{"formula": "NaGa4F12", "sg": "Im-3, no. 204", "xc": "r²SCAN", "calculated VBM–CBM gap [eV]": 0.0}
{"formula": "Li3Nb7O19", "sg": "P63", "xc": "HSE", "calculated minimum direct band gap [eV]": 4.15, "calculated band gap with SOC [eV]": 4.04, "density [g/cm3]": 4.83, "E_hull (compound itself excluded from the hull) [meV atom⁻¹]": 65}
{"formula": "Mo2O3", "sg": "R-3c, no. 167", "case": "(10-17)-oriented surface", "xc": "r²SCAN", "work function [eV]": 4.1}
{"formula": "Y2SiO5", "sg": "Pnma, no. 62", "experiment": "Y2SiO5 (C2/c): formation enthalpy -2868 kJ/mol (high-temperature drop solution calorimetry)", "xc": "r²SCAN", "heat of formation [eV/atom]": -3.6}
{"formula": "Al2W3(PO4)2S6", "sg": "P321, no. 150", "case": "temperature: 300", "xc": "Boltzmann equation in r²SCAN+rVV10", "average κ_lat (r2SCAN+vdW, 300 K) [W/m-K]": 21.3, "minimum principal component of κph(300 K) from the BTE at the r²SCAN level [W/m-K]": 0.86, "ratio of maximum to minimum directional lattice thermal conductivity at 300 K from the Boltzmann transport equation with the r2SCAN functional": 36.77, "r2SCAN BTE mode-averaged phonon linewidth normalized by frequency at 300 K [%]": 1.40, "proportion of κL due to wave-like phonon tunnelling at 300 K (Boltzmann equation, r2SCAN) [%]": 2.59}
{"formula": "Ag2MgGeS4", "sg": "I-4", "case": "(211) surface", "xc": "r²SCAN", "γ_surf [J/m^2]": 0.5}
{"formula": "GaGe2SbTe6", "sg": "R3, no. 146", "case": "temperature: 300", "xc": "Boltzmann equation in PET-MAD, on a structure that the potential relaxed and DFT didn't", "orientationally averaged κph at T = 300 K from the BTE with MLIP force constants [W/m-K]": 1.03, "lattice thermal conductivity (LTC) along the highest-LTC direction, MLFF-based BTE, 300 K [W/m-K]": 1.23, "smallest eigenvalue of κ_lat (ML potential, phonon BTE, T = 300 K) [W/m-K]": 0.64, "κph anisotropy ratio (max/min, 300 K, MLFF + BTE)": 1.92, "Tr(κL)/3 of the isotope-pure crystal at 300 K from the phonon Boltzmann equation with an ML interatomic potential [W/m-K]": 1.04, "phonon ⟨Γ/ω⟩ at 300 K (MLIP, BTE) [%]": 5.90}
{"formula": "Ti3Cu5ZnIn", "sg": "R3m, no. 160", "xc": "r²SCAN", "heat of formation [eV/atom]": -0.1}
{"formula": "CoNi2", "sg": "Cmcm, no. 63", "xc": "r²SCAN", "mean atomic volume [Å³/atom]": 11}
{"formula": "ordered Zr0.5Ti0.5O2", "sg": "Pca21, no. 29", "experiment": "Zr0.5Ti0.5O2 (alloy, Pbcn): band gap 3.65 eV (diffuse reflectance at room temperature); Zr0.5Ti0.5O2 (orthorhombic, Pbcn): density 5.15 g/cm³ (theoretical density from unit cell)", "xc": "HSE", "calculated minimum direct band gap [eV]": 4.77, "calculated band gap with SOC [eV]": 4.77, "density [g/cm3]": 5.20, "E_hull (compound itself excluded from the hull) [meV atom⁻¹]": 20}
{"formula": "CaSiN2", "sg": "Pna21, no. 33", "experiment": "CaSiN2 (Pbca): volume 12.11 Å³/atom (150 K, diffraction)", "xc": "r²SCAN", "mean atomic volume [Å³/atom]": 12}
{"formula": "Sc2SbBr2", "sg": "P-3m1, no. 164", "xc": "GGA-PBEsol", "net spin moment [μB per atom]": 0.0}
{"formula": "Sr3MgO", "sg": "Pm-3m, no. 221", "xc": "r²SCAN+rVV10", "heat of formation [eV/atom]": -1.2}
{"formula": "MnIrAl4", "sg": "Pmmm, no. 47", "case": "non-spin-polarized", "xc": "r²SCAN", "calculated VBM–CBM gap [eV]": 0.0}
{"formula": "BaLa3LuSi3O13", "sg": "P21, no. 4", "case": "(11-1)-oriented surface", "xc": "r²SCAN", "γ_surf [J/m^2]": 1.1}
{"formula": "K12Pr10Se3S20", "sg": "P2", "xc": "r²SCAN+rVV10", "modulus of rigidity (G) [GPa]": 25, "modulus of elasticity in tension [GPa]": 63}
{"formula": "AgInGeSe4", "sg": "I-4, no. 82", "case": "(101)-oriented surface", "xc": "r²SCAN+rVV10", "γ_surf [J/m^2]": 0.5}
{"formula": "W5Ir2B14", "sg": "Cmcm, no. 63", "xc": "HSE", "calculated VBM–CBM gap [eV]": 0.0}
{"formula": "CsAg3Hg2SnAs4Se12", "sg": "P1", "case": "temperature: 300", "xc": "r²SCAN+rVV10", "lattice contribution to the thermal conductivity at 300 K, maximized over direction (Boltzmann equation, r2SCAN functional) [W/m-K]": 0.25, "isotopically pure average lattice thermal conductivity at 300 K (r2SCAN, BTE) [W/m-K]": 0.23, "fractional four-phonon contribution to the inverse lifetime of heat-carrying phonons at 300 K from Boltzmann transport theory at the r2SCAN level [%]": 24.5, "Λ at κ_cum/κL = 0.5 (r2SCAN phonon BTE, 300 K) [nm]": 5.1, "r2SCAN-BTE κl ∥ a at 300 K [W/m-K]": 0.23, "κph(300 K) parallel to b from the Peierls–Boltzmann equation at the r²SCAN level [W/m-K]": 0.23}
{"formula": "SiTe2", "sg": "I41/acd", "experiment": "SiTe2 (CdI2 type, P-3m1): density 4.39 g/cm³ (pycnometry)", "xc": "r²SCAN", "density [g/cm3]": 4.34, "E_hull (compound itself excluded from the hull) [meV atom⁻¹]": 13, "cohesive energy (E_coh) [eV/atom]": 3.16}
{"formula": "BeGe4O9", "sg": "Pm, no. 6", "xc": "HSE", "mean atomic volume [Å³/atom]": 9}
{"formula": "Sr2LaNbN4", "sg": "P-421c, no. 114", "xc": "r²SCAN", "net spin moment [μB per atom]": 0.0}
{"formula": "Sr2La", "sg": "P4/nmm", "case": "(110) surface", "xc": "r²SCAN", "work function [eV]": 2.7}
{"formula": "BaSrMgMoO6", "sg": "F-43m, no. 216", "xc": "GGA-PBEsol", "net spin moment [μB per atom]": 0.0}
{"formula": "Cs2Rb2TiO4", "sg": "P-1, no. 2", "xc": "r²SCAN", "density [g/cm3]": 4.21, "E_hull (compound itself excluded from the hull) [meV atom⁻¹]": 9, "cohesive energy (E_coh) [eV/atom]": 4.31}
{"formula": "NaHg2InTe4", "sg": "I-4, no. 82", "case": "temperature: 300", "xc": "Boltzmann equation in PET-MAD, on a structure that the potential relaxed and DFT didn't", "off-diagonal share of the lattice thermal conductivity at 300 K in an MLIP-based BTE calculation [%]": 16.09, "relative contribution of four-phonon processes to the scattering of heat-carrying modes at 300 K, from the Boltzmann transport equation with a machine-learned potential [%]": 31.1, "mean free path above which phonons carry half of the heat at 300 K (Boltzmann transport, machine-learned potential) [nm]": 21.1, "BTE-calculated a-axis lattice thermal conductivity κL at T = 300 K using a machine learning potential (MLP) [W/m-K]": 0.47, "lattice contribution to the thermal conductivity along b at 300 K (Boltzmann transport, ML interatomic potential) [W/m-K]": 0.47, "lattice contribution to the c-axis thermal conductivity at 300 K from Boltzmann transport theory with a machine learning potential (MLP) [W/m-K]": 0.42}
{"formula": "HfTa2C2", "sg": "R-3m", "xc": "r²SCAN", "modulus of rigidity (G) [GPa]": 175, "modulus of elasticity in tension [GPa]": 430}
{"formula": "ordered Rb0.25K0.75Si2", "sg": "P6/mmm, no. 191", "xc": "r²SCAN", "polarization-dependent reflectance difference (633 nm) [points]": 10, "CIELAB a* − b*": 26}
{"formula": "LiSbSe2", "sg": "Fd-3m", "xc": "r²SCAN, of the electrons alone, at long wavelengths", "birefringence magnitude": 0.000, "refractive index (RI)": 3.485}
{"formula": "Au2S", "sg": "Pn-3m, no. 224", "experiment": "bulk modulus 16.4 GPa (cubic cuprite-type, powder, 300 K, diamond-anvil cell synchrotron XRD)", "xc": "the RPA on the bulk modulus (on r²SCAN's orbitals)", "random phase approximation (RPA) bulk modulus B [GPa]": 80}
{"formula": "Sr2LaO3", "sg": "P-3m1, no. 164", "xc": "r²SCAN+rVV10", "net spin moment [μB per atom]": 0.0}
{"formula": "SrGe2O5", "sg": "Pbam, no. 55", "xc": "AMSET (on r²SCAN's bands)", "electron mobility in the photodiode [cm² V⁻¹ s⁻¹]": 215.5, "μp in the photodiode [cm² V⁻¹ s⁻¹]": 7.0}